Q: What does PET-OMat-S+D3(BJ) (machine-learned potential) give for rhombohedral SnZnSe2 (R3m, No. 160)?
A: The ΔEf is -0.40 eV/atom.

Task: estimate the r2SCAN result for SrFe2O6 (P-31m) (remark: not the ground state; without LO-TO splitting).
Answer: top zone-centre optical mode 695 1/cm

Task: estimate the r2SCAN result for Sc8Zr2ZnHg (I4/mmm) (-1% uniaxial strain along [110]).
Answer: average lateral strain 0.285 %

Q: What does GFN1-xTB (tight binding) give for trigonal In2AlP2As (P3m1, No. 156) (+0.5% isotropic strain within the (0001) plane)?
A: The total energy per atom referenced to zero strain is 0.432 meV/atom and the half-trace of the in-plane stress tensor (compression negative) is 0.488 GPa.

Task: estimate the HSE06+D3(BJ) result for monoclinic In3AlS6 (Cm, No. 8) (remark: without LO-TO splitting).
Answer: top zone-centre optical mode 556 1/cm

Task: estimate the MACE-MPA-0 (machine-learned potential) result for cubic ScPtP (F-43m, No. 216).
Answer: lowest zone-center optical phonon frequency (negative if imaginary) 181.3 1/cm

Q: What does PBEsol give for tetragonal La2ScInN (P4/mmm, No. 123)?
A: The DOS within ~0.4 eV of EF is 0.765 states/eV per atom and the largest normal-mode wavenumber at the simulation cell's Brillouin-zone center is 380.0 1/cm.

Q: What does PET-MAD-S 1.6 (machine-learned potential) give for rock-salt GaAs?
A: The mean atomic volume is 18.9 Å3/atom.
In experiments on GaAs (F-43m), the volume is 22.59 Å³/atom (diffraction).

Task: estimate the r2SCAN result for tetragonal CoPdCu2N (P4/mmm, No. 123) (-3% isotropic strain within the (001) plane) (remark: doubtful: the cells may be in different spin or electronic states, so their differences needn't come from the stated change).
Answer: ε⊥ (normal to the (001) plane) 3.213 %

Task: estimate the PBEsol result for orthorhombic Ni2PdS4 (Cmmm, No. 65) (external pressure of 3 GPa) (remark: without LO-TO splitting).
Answer: top zone-centre optical mode 322 1/cm

Q: What does EAM (force field) give for D03-ordered Fe3Al (remark: without LO-TO splitting)?
A: The top zone-centre optical mode is 324 1/cm.

Task: estimate the PBEsol result for monoclinic Ca2OBrI (C2/m, No. 12).
Answer: shear sound speed (polycrystalline) 1.580 km/s and elastic Debye temperature θD 175.1 K

Task: estimate the r2SCAN result for orthorhombic ZrPdZn2 (Imm2, No. 44).
Answer: mean atomic volume 16.1 Å3/atom

Q: What does HSE06 give for monoclinic Sr2CaNi3Si6 (C2/m, No. 12)?
A: The DOS within ~0.4 eV of EF is 0.250 states/eV per atom, the largest normal-mode wavenumber at the simulation cell's Brillouin-zone center is 361.3 1/cm and the excess enthalpy over a mechanical mixture of R-3m SrNiSi2 and R-3m CaNiSi2 is 3.564 meV/atom.

Task: estimate the rev-vdW-DF2 result for tetragonal Zr4CdGa (I422, No. 97) (uniaxial [110] strain of +2%).
Answer: DOS within ~0.2 eV of EF 1.030 states/eV per atom

Q: What does HSE06 give for cubic HfTiAl4 (F-43m, No. 216)?
A: The calculated energy gap is 0.00 eV.

Q: What does HSE06 give for tetragonal MgGa2SiAs4 (I-42m, No. 121)?
A: The calculated direct gap Eg,dir is 1.573 eV.

Task: estimate the r2SCAN+SOC result for L12 Fe3Ga (Pm-3m, No. 221) (+1% isotropic strain within the (001) plane).
Answer: DOS within ~0.2 eV of EF 0.400 states/eV per atom, highest spin moment of any atom 2.564 μB and highest atom-resolved orbital moment mL in absolute value 0.051 μB
In the lab, unstrained Fe3Ga (Fm-3m) shows an ordered moment of 2.18 μB (for Fe, 298 K, site D).

Q: What does HSE06+D3(BJ) give for trigonal ZrSn2S4Se2 (P3m1, No. 156) (uniaxial [11-20] strain of -3%)?
A: The calculated direct gap Eg,dir is 1.490 eV, the total energy per atom referenced to zero strain is 8.731 meV/atom and the applied uniaxial stress (σ > 0 for tension) is -4.265 GPa.

Task: estimate the HSE06 result for cubic Li2CdF6 (Fm-3m, No. 225).
Answer: mean atomic volume 13.4 Å3/atom

Q: What does HSE06+BSE give for BSiSbN4 (R3)?
A: The binding energy of the first direct exciton is 0.733 eV, the lowest optically allowed excitonic transition energy is 3.573 eV and the 589 nm refractive index with excitonic contributions included is 2.141.

Task: estimate the r2SCAN result for ScGaAl2N4 (Pmm2) (+4.5% biaxial strain in the (001) plane, other dimensions held).
Answer: total energy per atom referenced to zero strain 54.16 meV/atom and half-trace of the in-plane stress tensor (compression negative) 15.39 GPa

Q: What does r2SCAN give for tetragonal LuTi2Al4 (I4/mmm, No. 139)?
A: The mean atomic volume is 17.8 Å3/atom.

Q: What does BEEF-vdW give for tetragonal CdSiN2 (I-42d, No. 122) (external pressure of 15 GPa)?
A: The mean atomic volume is 11.3 Å3/atom.

Task: estimate the optB88-vdW result for Lu2Al2GaN5 (R-3m).
Answer: me* 0.38 m_0

Task: estimate the HSE06 result for ζ-Ti4N3.
Answer: DOS within ~0.2 eV of EF 0.340 states/eV per atom

Task: estimate the PBEsol result for anatase (TiO2) (uniaxial [110] strain of +0.5%).
Answer: lowest zone-center optical phonon frequency (negative if imaginary) 131.3 1/cm, κl,avg (300 K) 9.322 W m-1 K-1, lattice thermal conductivity perpendicular to the c axis at 300 K 11.32 W m-1 K-1, κL along the c axis at 300 K 5.332 W m-1 K-1 and isotopically pure lattice thermal conductivity κ_pure at 300 K, averaged over x, y and z 9.350 W m-1 K-1
Experimentally, TiO2 (I41/amd) has a thermal conductivity of 13.9 W/(m K) (film, 345 nm, in the basal plane, 295 K, beam-offset time-domain thermoreflectance) and a thermal conductivity of 4.3 W/(m K) (film, 345 nm, along c, 295 K, time-domain thermoreflectance). Experimentally, TiO2 (anatase, I41/amd) has a thermal conductivity of 5.7 W/(m K) (300 nm polycrystalline sputtered film, through-thickness, electrical conductivity below 3 S/m, pulsed light heating thermoreflectance).

Task: estimate the BEEF-vdW result for triclinic W4Nb (P-1, No. 2).
Answer: calculated energy gap 0.00 eV

Task: estimate the PBEsol result for tetragonal LiSr2AgO4 (P4/mmm, No. 123) (uniaxial [001] strain of -3%).
Answer: mean atomic volume 13.3 Å3/atom

Q: What does PBEsol give for tetragonal NaBiF4 (P4/mmm, No. 123)?
A: The average high-frequency dielectric constant is 2.825, the long-wavelength refractive index n∞ averaged over polarisation directions is 1.681 and the birefringence (ne − no) is -0.178.

Q: What does PBEsol give for BaMg2N2 (P-3m1)?
A: The lowest zone-center optical phonon frequency (negative if imaginary) is 81.63 1/cm, the κl,avg (300 K) is 4.910 W m-1 K-1, the lattice thermal conductivity perpendicular to the c axis at 300 K is 5.743 W m-1 K-1, the κL along the c axis at 300 K is 3.244 W m-1 K-1 and the isotopically pure lattice thermal conductivity κ_pure at 300 K, averaged over x, y and z is 4.960 W m-1 K-1.

Task: estimate the r2SCAN result for cubic BeO (Pm-3n, No. 223) (external pressure of 10 GPa).
Answer: calculated energy gap 5.95 eV
As measured, BeO (P63mc) at ambient pressure has a band gap of 10.4 eV.